GeO6Si2 (C2), +0.75% (001) biaxial strain
functional: revPBE+D3(BJ)
remark: doubtful
hole mass (harmonic mean over directions): 3.230 m_e

ClFeSb (Pmn2_1), same cell size and shape as FeBiCl
functional: GGA-PBEsol
mean distance to the nearest neighbour: 2.468 Å
mean distance from the Sb site to its 3 nearest neighbours: 2.639 Å

ordered Sc0.75Al0.25N (Pmmm), -0.75% (100) biaxial strain
functional: r²SCAN
volume: 10.6 Å³ per atom

NbVO4 (I-4m2), at 5 GPa
functional: GGA-PBEsol
net magnetic moment: 0.30 μB per atom

HfO4Si (Fmmm), uniaxial [010] strain of -2.4%
functional: optB88-vdW
mean electron effective mass: 0.74 electron masses

Cs2SiP2 (Ibam), -1% uniaxial strain along [010]
functional: r²SCAN
calculated smallest direct gap: 1.873 eV

InCuO (P2/c), +4.5% uniaxial strain along [100], other dimensions held
functional: GGA-PBEsol
remark: doubtful
uniaxial stress, positive in tension: 2.780 GPa

BiInSe3, atomically thin sheet, under an in-plane biaxial strain of +1.6%
functional: PBE+SOC
remark: doubtful
ionization potential: 6.12 eV

NiPdGe2 (Pmn21), -1.5% biaxial strain in the (001) plane
functional: LDA
density of states within about 0.2 eV of the Fermi level: 0.281 states/eV per atom
energy relative to the unstrained cell: 4.508 meV/atom
mean in-plane stress, positive in tension: -3.264 GPa

Cu2MnSn (Cmcm)
functional: PET-OMat-S (machine-learned potential)
volume: 15.0 Å³ per atom
expt.: Cu2MnSn (Fm-3m): volume 14.72 Å³/atom (diffraction)

AlCl8Mg2Tl (Cmmm), at 2 GPa
functional: GGA-PBEsol
lattice constant a: 8.063 Å
lattice constant b: 8.608 Å
lattice constant c: 7.960 Å
density: 3.388 g/cm³
mean distance to the nearest neighbour: 2.413 Å
shortest distance from Cl to its first shell of neighbours: 2.276 Å

CdO2Pb, atomically thin sheet, under an in-plane biaxial strain of +2%
functional: SevenNet-0+D3(BJ) (machine-learned potential)
energy relative to the unstrained cell: 5.538 meV/atom
mean in-plane stress, positive in tension: 0.995 N/m